PET-OMat-S (machine-learned potential) predicts that WTi3Si2Ge2 (Pm) ((001)-plane biaxial strain: -3.6%) has a strain energy Es of 34.01 meV per atom and a mean in-plane stress σ∥ (positive = tensile) of -11.19 GPa. DFT (PBEsol) gives Hf3ZrO8 (P1) (under +1.5% shear between [010] and [001]) an effective mass of electrons of 1.34 m_e. SevenNet-l3i5+D3(BJ) (machine-learned potential) gives Ta2O5 (Pbam) a ΔE (vs. I4/mmm phase) of -72.34 meV per atom. DFT (PBEsol) predicts that TiMoN2 (P-6m2) (+2% biaxial strain in (0001), no Poisson relaxation) has a density of states within about 0.2 eV of the Fermi energy of 0.374 states/eV per atom, an average Fermi velocity of 1.973 10⁵ m/s, a strain energy Es of 18.61 meV per atom and a mean in-plane stress σ∥ (positive = tensile) of 14.85 GPa. DFT-LDA gives Ag2In2SSe3 (C2) (-1.5% uniaxial deformation along [100]) a largest S–ligand distance in the first coordination shell of 2.479 Å and an average Poisson strain of 0.590 %. r2SCAN meta-GGA gives A15 Ti3Ir ((111)-plane biaxial strain: -1%) an a-axis length of 5.001 Å, a volumetric mass density of 8.920 g/cm3, an average nearest-neighbor distance ⟨dNN⟩ of 2.562 Å, a smallest first-neighbour distance of titanium of 2.504 Å, a largest Ti–ligand distance in the first coordination shell of 3.134 Å and an out-of-plane strain normal to (111) of 2.069 %. Measurements on unstrained Ti3Ir (Pm-3n) find a = 5.008 Å (polycrystal, 295 K, powder XRD). r2SCAN meta-GGA gives NaWO2 (R-3m) an average volume per atom of 10.3 Å³ per atom. r2SCAN meta-GGA gives ZrTi3Si3Ge (Pm) an a-axis length of 5.113 Å, a unit-cell parameter b of 3.699 Å, a unit-cell edge length c of 6.697 Å, a volumetric mass density of 5.135 g/cm3, an average nearest-neighbor distance ⟨dNN⟩ of 2.531 Å and a lattice parameter β (conventional cell) of 90.64 °. EAM (force field) predicts that TiMo (Cmmm) (remark: doubtful: it relaxed to a cell whose proportions differ from the given one's by over 8%) has a bulk modulus of 167 GPa. PET-OMat-S (machine-learned potential) predicts that WMoN2 (P3m1) ((0001)-plane biaxial strain: -1.6%) has a strain energy Es of 12.85 meV per atom and a mean in-plane stress σ∥ (positive = tensile) of -12.87 GPa. DFT-LDA gives MnVO4 (Cmmm) (+2% biaxial strain in the (001) plane) a net magnetization of 0.51 μB/atom. PET-OMat-S (machine-learned potential) predicts that H12CrP4Cl2I (C2/m) (remark: without LO-TO splitting) has a highest-frequency Γ mode without LO–TO splitting of 2396 cm⁻¹. PBE0@PBE gives antifluorite Rb2Te (Fm-3m) a calculated minimum vertical band gap of 3.500 eV. DFT (PBEsol) predicts that tetragonal LaC2 (I4/mmm) (at 8 GPa) has a resistivity–mean free path product in the basal plane of 13.52 10⁻¹⁶ Ω m² and an out-of-plane (c-axis) ρλ product of 9.363 10⁻¹⁶ Ω m². r2SCAN meta-GGA predicts that TiNbN2 (P4/mmm) (-1% uniaxial deformation along [110]) has a density of states within about 0.2 eV of the Fermi energy of 0.435 states/eV per atom and an average Fermi velocity of 8.305 10⁵ m/s. DFT (PBE) gives RuCo3Si8 (Cmmm) (under 10 GPa pressure) a density of states within about 0.4 eV of the Fermi energy of 0.385 states/eV per atom. r2SCAN meta-GGA gives WVN2 (C2/c) an average volume per atom of 9.4 Å³ per atom. r2SCAN meta-GGA predicts that lithium metaarsenite (LiAsO2) (P4mm) has an effective mass of electrons of 0.46 m_e. r2SCAN meta-GGA predicts that hcp titanium (remark: doubtful: it includes the strain energy of another functional's geometry) has a total energy with respect to the body-centered cubic phase of -144.8 meV per atom. PET-OMat-S (machine-learned potential) predicts that MoSiC2 (P3m1) (+1.5% biaxial strain in the (0001) plane) has an average volume per atom of 11.8 Å³ per atom. PBE+D3(BJ) gives Hf2ZrSe6 (P-3m1) an E_form of -1.33 eV per atom. DFT (PBE) gives Fe3NiSi (P213) an a-axis length of 6.100 Å. optB88-vdW predicts that SrCaTi2O6 (I-42m) (remark: doubtful) has a hole effective mass mh* harmonically averaged over directions of 1.891 m_e. r2SCAN meta-GGA gives RhCu (P-6m2) a density of states within about 0.2 eV of the Fermi energy of 1.015 states/eV per atom, an average Fermi velocity of 3.625 10⁵ m/s, a spin polarization ratio near the Fermi energy of -40.39 % and a largest single-site spin moment (m_max) of 0.439 Bohr magnetons.